Simulation summary

## HfSnO4 (Cmmm, no. 65)
HSE06 results
theoretical band gap: 3.85 eV

## InGaO2 (Cmmm, no. 65)
SevenNet-l3i5 (machine-learned potential) results
energy of formation: -1.32 eV per atom

## Hf2ZrS6 (C2/m, no. 12), under biaxial strain of -1.5% in the (001) plane
PBE+D3(BJ) results
volume: 21.2 Å³ per atom

## BiTaC2 (P3m1, no. 156), with the lattice vectors of BiVC2
rev-vdW-DF2 results
density of states within about 0.4 eV of the Fermi level: 0.355 states/eV per atom

## CdZnSiGeO6 (R3)
HSE06@PBE results
theoretical band gap: 4.06 eV

## Li8WO6 (R-3, no. 148)
WC results
remark: doubtful
density of states within about 0.4 eV of the Fermi level: 0.445 states/eV per atom

## Au3InSb (P2/m, no. 10), +3% strain along [001], no Poisson relaxation
vdW-DF-cx results
density of states within about 0.2 eV of the Fermi level: 0.366 states/eV per atom

## ZnSnO2 (P4mm, no. 99), at a pressure of 6 GPa
rev-vdW-DF2 results
mean electron mass: 0.43 electron masses

## ZnBi2O6 (P42/mnm)
PBE results
volume: 13.5 Å³ per atom

## KLaTi2O6 (Amm2, no. 38)
PBEsol results
remark: doubtful
mean electron mass: 0.60 electron masses

## Fe2PtCo (Pmm2, no. 25)
PW91 results
net moment: 1.81 μB per atom

## TaSnS4 (Cmmm, no. 65)
PBE results
remark: doubtful: it includes the strain energy of another functional's geometry
energy of formation: -0.55 eV per atom

## TaWMoAl (F-43m, no. 216)
PBE results
bulk modulus: 212 GPa

## Cs3La3Si2Cl4 (Cc)
PBE results
theoretical band gap: 0.77 eV

## hcp cadmium metal (P63/mmc, no. 194), at a pressure of 4 GPa
PBEsol results
density of states within about 0.2 eV of the Fermi level: 0.200 states/eV per atom
mean Fermi velocity: 14.49 10⁵ m/s
Drude plasma energy (mean over directions): 8.189 eV
Drude plasma energy (in the basal plane): 7.699 eV
Drude plasma energy (along c): 9.089 eV
resistivity times mean free path, ρλ (mean over directions): 11.62 10⁻¹⁶ Ω m²

## LiPb (P-6m2)
PBE+D3(BJ)+SOC results
volume: 22.6 Å³ per atom
expt.: LiPb (R-3m): volume 22.21 Å³/atom (diffraction)

## BiSbS3, freestanding sheet
PBE results
electron affinity: 5.18 eV

## WSbI (P-6m2, no. 187)
rev-vdW-DF2 results
energy of formation: 0.45 eV per atom

## TaNbRu2 (P4/mmm, no. 123), under biaxial strain of +1.6% in the (001) plane
PBEsol results
remark: doubtful
energy relative to the unstrained cell: 7.416 meV/atom

## Nb2SSe3 (P-6m2, no. 187)
PBE+D3(BJ) results
lattice constant a: 3.398 Å
lattice constant c: 24.78 Å
density: 6.097 g/cm³
mean distance to the nearest neighbour: 2.552 Å
shortest distance from Se to its first shell of neighbours: 2.590 Å
longest distance from Se to its first shell of neighbours: 2.607 Å

## cristobalite-like boron phosphate
PBE+D3(BJ) results
theoretical smallest direct gap: 8.176 eV

## TaNbAsP (Imm2), +0.75% biaxial strain in the (001) plane
r²SCAN results
volume: 16.8 Å³ per atom

## Sn2GeC (Pmm2, no. 25)
PBE results
volume: 22.0 Å³ per atom

## WAs2O7 (P21/c), +2.4% biaxial strain in the (010) plane
PBE results
theoretical smallest direct gap: 2.765 eV